First-principles data

Task: estimate the rev-vdW-DF2 result for NbW$_{3}$Se$_{8}$ (No. 187).
Answer: density 8.431 g/cm³, mean distance to the nearest neighbour 2.559 Å, lattice constant a 3.338 Å, lattice constant c 26.05 Å and mean distance from the Se site to its 3 nearest neighbours 2.559 Å

Task: estimate the HSE06@PBE result for beta-lead(II) fluoride ((001) plane strained biaxially by +2.4%, remaining dimensions unchanged).
Answer: calculated band gap 5.71 eV
As measured, unstrained PbF2 (cubic, Fm-3m) has a band gap of 5.0 eV.

Task: estimate the DFT (PBEsol) result for CsKMgSe$_{2}$ (No. 115).
Answer: static permittivity 8.7

Task: estimate the PET-OMat-S (machine-learned potential) result for MoCo (Pm-3m).
Answer: energy of formation 0.28 eV per atom

Task: estimate the PBE0 result for GeSi4 (R-3m).
Answer: calculated band gap 1.76 eV
In experiments on Si0.8Ge0.2 (alloy, amorphous), the optical gap is 1.62 eV (film, hydrogenated (a-Si1-xGex:H), glow discharge).

Task: estimate the hybrid DFT (HSE06) result for ilmenite-type manganese titanate.
Answer: calculated smallest direct gap 3.459 eV and largest spin moment on one atom 4.533 μB
Experiment gives it an ordered moment of 4.6 μB (for Mn, neutron diffraction).

Task: estimate the DFT (PBEsol) result for delafossite silver aluminate (No. 166).
Answer: volume 11.0 Å³ per atom
In experiments on AgAlO2 (P63/mmc), the volume is 11.09 Å³/atom (diffraction).

Q: What does optB88-vdW give for Ta$_{2}$NbCN$_{2}$ (No. 8) (Cm ordered phase, 56% dissimilar pairs)?
A: The calculated band gap is 0.00 eV.

Q: What does DFT (PBE) give for geikielite (magnesium titanate)?
A: The lattice constant a is 5.100 Å, the lattice constant c is 14.03 Å, the density is 3.788 g/cm³ and the mean distance to the nearest neighbour is 1.915 Å.
When it is measured, a = 5.05, c = 13.93 Å (E2_2) and the density is 3.895 g/cm³ (geikielite).

Task: estimate the DFT (PBE) result for HgSbSe2 (R-3m) (on the lattice of HgSbS2).
Answer: mean distance to the nearest neighbour 2.868 Å and mean distance from the Se site to its 6 nearest neighbours 2.881 Å

Q: What does SevenNet-0 (machine-learned potential) give for CaZn$_{2}$Cu$_{3}$ (No. 65) (+1.5% [100] uniaxial strain)?
A: The energy relative to the unstrained cell is 0.585 meV/atom and the uniaxial stress, positive in tension is 0.778 GPa.

Task: estimate the DFT (PBEsol) result for CdZnSi4O10 (Amm2) (remark: doubtful).
Answer: hole mass (harmonic mean over directions) 4.976 m_e

Task: estimate the DFT (PBEsol) result for Mg$_{3}$S$_{2}$Se (No. 156) (at a pressure of 3 GPa).
Answer: lattice constant a 3.993 Å, lattice constant c 9.805 Å, density 2.649 g/cm³, mean distance to the nearest neighbour 2.426 Å and mean distance from the Mg site to its 4 nearest neighbours 2.448 Å

Q: What does DFT (PBE) give for NiCu$_{2}$Al$_{3}$ (No. 164)?
A: The energy of formation is -0.36 eV per atom.

Q: What does PBE+D3 give for rock-salt LuS (Fm-3m)?
A: The elastic constant C44 is 20.43 GPa.

Task: estimate the PET-OMAD-S (machine-learned potential) result for Rh$_{3}$AgB$_{4}$ (No. 25) (remark: doubtful: it relaxed to a cell whose proportions differ from the given one's by over 8%).
Answer: volume 10.3 Å³ per atom

Q: What does DFT (r2SCAN) give for Mg2PtPd (Fm-3m)?
A: The density of states within about 0.2 eV of the Fermi level is 0.353 states/eV per atom and the mean Fermi velocity is 8.132 10⁵ m/s.

Task: estimate the SCAN result for Ti$_{3}$N$_{2}$O$_{3}$ (No. 36) ((001) biaxial strain, ε = +2.4%).
Answer: calculated band gap 2.08 eV

Task: estimate the PBEsol+D3 result for Mg$_{2}$SnGeN$_{4}$ (No. 7).
Answer: hole mass (harmonic mean over directions) 0.497 m_e

Q: What does DFT (PBEsol) give for Zr2N2O (I4/mmm)?
A: The density is 4.283 g/cm³, the mean distance to the nearest neighbour is 2.035 Å, the lattice constant a is 3.991 Å, the lattice constant c is 11.02 Å and the mean distance from the Zr site to its 4 nearest neighbours is 2.101 Å.

Q: What does PBE+D3(BJ) give for zinc germanium nitride (No. 187) (keeping the ZnSiN$_{2}$ lattice)?
A: The density of states within about 0.2 eV of the Fermi level is 0.280 states/eV per atom and the mean Fermi velocity is 4.283 10⁵ m/s.

Task: estimate the GW (G0W0@PBEsol) result for B6N5P (R3) (-2.4% biaxial strain in the (0001) plane).
Answer: calculated smallest direct gap 4.859 eV

Q: What does rSCAN give for BaPb (No. 63) ((001) plane strained biaxially by +1.6%, remaining dimensions unchanged)?
A: The density of states within about 0.2 eV of the Fermi level is 0.369 states/eV per atom.

Q: What does rev-vdW-DF2 give for boron nitride (No. 194) (relaxed from the NiAs structure type)?
A: The density is 3.798 g/cm³, the mean distance to the nearest neighbour is 1.757 Å, the lattice constant a is 2.496 Å, the lattice constant c is 4.023 Å and the shortest distance from B to another atom is 1.757 Å.
As measured, BN (cubic, F-43m) has a density of 3.5 g/cm³ (approximate).